Computed values

| formula | symmetry | system | measured | theory | remark | bulk modulus [GPa] |
|---|---|---|---|---|---|---|
| B2 RuAl | Pm-3m | - | bulk modulus 208 GPa (polycrystal, experimental column of Table 8) | GGA-PBE | - | 204 |
| B1 lithium bromide | - | - | bulk modulus 23.56 GPa (rocksalt, 298 K, isothermal, from compiled elastic constants) | GGA-PBEsol | - | 29 |
| fluorite-type PtAl2 | Fm-3m | - | - | GGA-PBEsol | - | 140 |
| rock salt zinc oxide | #225 | - | bulk modulus 202.5 GPa (powder, 300 K, high-pressure X-ray diffraction) | LDA | - | 209 |
| α′-Ag₃In | - | - | - | GGA-PBE | - | 80 |
| Sc4AgRh3 | Im-3m | - | - | GGA-PBEsol | - | 137 |
| Li₄HCl₃ | #221 | - | - | GGA-PBEsol | - | 35 |
| cubic titanium carbide | - | - | bulk modulus 242 GPa (rock-salt) | GGA-PBEsol | - | 267 |
| SrZnAsF | P4/nmm | - | - | PET-OMAD-S (machine-learned potential) | - | 57 |
| antifluorite potassium telluride | - | -2% equibiaxial strain in (001) | - | GGA-PBEsol | - | 16 |
| B2 IrAl | Pm-3m | at 5 GPa | - | GGA-PBE | - | 252 |
| Cu₃Pt | #221 | - | - | GGA-PBEsol | - | 198 |
| NaCl-type yttrium arsenide | - | - | - | r²SCAN | - | 82 |
| NaInS2 | R-3m | - | - | GGA-PBEsol | - | 51 |
| villiaumite (sodium fluoride) | - | - | bulk modulus 46.5 GPa (rocksalt, 293 K) | LDA | - | 62 |
| La₂Se₂S | #164 | - | - | SevenNet-l3i5 (machine-learned potential) | doubtful: it relaxed to a cell whose proportions differ from the given one's by over 8% | 59 |
| rock salt sodium hydride | - | - | bulk modulus 19.4 GPa (powder, high-pressure X-ray diffraction) | GGA-PBEsol | - | 24 |
| antifluorite lithium telluride | #225 | - | - | GGA-PBEsol | - | 27 |
| rock salt lithium hydride | - | - | bulk modulus 32.35 GPa (298 K, adiabatic) | GGA-PBE | - | 37 |
| fluorite-type PtGa2 | Fm-3m | - | - | MACE-MPA-0 (machine-learned potential) | - | 90 |
| AgRh₃ | #221 | - | - | GGA-PBEsol | - | 236 |
| zinc silicon nitride | #156 | +2% equibiaxial strain in (0001) | - | GGA-PBEsol | - | 165 |
| AlWMoNi | #216 | - | - | r²SCAN | - | 224 |
| TaW₇ | #229 | - | - | GGA-PBEsol | - | 314 |
| rock salt cesium chloride | #225 | - | CsCl (Pm-3m): bulk modulus 18.3 GPa (single crystal, 293 K, from single-crystal elastic constants) | GGA-PBE | - | 12 |
| B2 CuSc | - | - | - | MACE-MPA-0 (machine-learned potential) | - | 79 |
| SrPbW₂O₈ | #82 | - | - | PET-OMAD-S (machine-learned potential) | - | 70 |
| AuPd₂In | #164 | - | - | GGA-PBEsol | - | 145 |
| rutile osmium dioxide | - | under 7.5 GPa pressure | - | GGA-PBEsol | - | 349 |
| BeZn₂S₃ | #156 | - | - | PET-OMAD-S (machine-learned potential) | - | 81 |
| NaCl-type scandium bismuthide | - | - | - | PET-OMAD-S (machine-learned potential) | - | 59 |
| Ca4S3O | Pm-3m | - | - | GGA-PBE | - | 63 |